First-principles data

Calculations on K incorporated on the Rb sublattice in cubic Rb2LiInF6 (Fm-3m) (1 out of 8) with DD-r²SCANH yield a computed widest gap near the Fermi level of 11.32 eV and a computed gap between filled and empty levels of 11.32 eV.
Calculations on the (010) surface of orthorhombic MnNiGe (Pnma) (3.6 Å film) with N12 (remark: doubtful: it includes the strain energy of another functional's geometry) yield a surface energy of 2.03 J/m2.
Calculations on the SrMg2In6(100) surface (Immm) (6.7 Å film) with WC (remark: doubtful: it includes the strain energy of another functional's geometry) yield a surface energy of 0.74 J/m2.
When Fe5Si3 (P63/mcm) is measured, the volume is 11.58 Å³/atom (diffraction). With LDA, we obtain for Fe5Si3 (Cmmm) a volume of 10.1 Å³/atom.